compound, symmetry, case, functional, remark, result, lab value
CoPd2Si6, I4/mmm, -, LDA, -, DOS within ~0.2 eV of EF 0.224 states/eV per atom, -
CoPdB, Fmmm, on the lattice of CoNiB, PBEsol, -, mean NN distance 2.101 angstrom; mean Pd-site bond distance (CN = 15) 2.437 angstrom, -
cubic Co7Ti4Ge6, Im-3m, at 4 GPa, PBEsol, -, cell length a 7.510 angstrom; density 8.152 g/cm3; mean NN distance 2.419 angstrom; shortest Ti–neighbor distance in the first coordination shell 2.655 angstrom; longest center-to-vertex distance in the Ti coordination polyhedron 2.696 angstrom; ΔV/V0 -1.951 %, -
W4S3Se5, P3m1, -, GFN1-xTB (tight binding), -, mean atomic volume 18.0 Å³ per atom, -
LaCo2Bi2O7, Cmc21, -, r2SCAN, -, net magnetization 0.57 μB per atom, -
tetragonal Ni8CoFe2Mn, P4mm, -, r2SCAN, -, DOS within ~0.4 eV of EF 0.589 states/eV per atom; degree of spin polarisation around EF -49.65 %; largest atomic spin magnetic moment 3.655 Bohr magnetons, -
wurtzite ZnS, P63mc, "-3.6% biaxial strain in the (11-20) plane, other dimensions held", PBE, without LO-TO splitting, highest-frequency Γ mode without LO–TO splitting 359 cm^-1, "unstrained ZnS (F-43m): highest zone-centre phonon = 277.5 cm⁻¹ (16 K, Raman scattering)"
Sb2S3, -, "two-dimensional (2D) nanosheet, -2% uniaxial strain in its plane, at right angles to a shortest lattice vector", MACE-MPA-0 (machine-learned potential), -, elastic strain energy 0.636 meV per atom; uniaxial stress as force per unit width (positive for tension) -0.242 N/m, -
monoclinic AlSc2Y3N6, Cm, -, MACE-MPA-0 (machine-learned potential), -, min. optical phonon freq. at Γ (imag. as negative) 58.84 cm^-1, -
CaCd3Zn2S6, P3m1, -, PBEsol, -, "relative permittivity εr (electronic contribution, averaged over directions) 5.777; mean long-wavelength refractive index 2.404", -
tetragonal Co3Fe2, I4/mmm, -, EAM (force field), -, mean atomic volume 11.3 Å³ per atom, -
trigonal NiCoOsSi6, P3m1, -, MACE-MPA-0 (machine-learned potential), -, heat of formation -0.35 eV atom⁻¹, -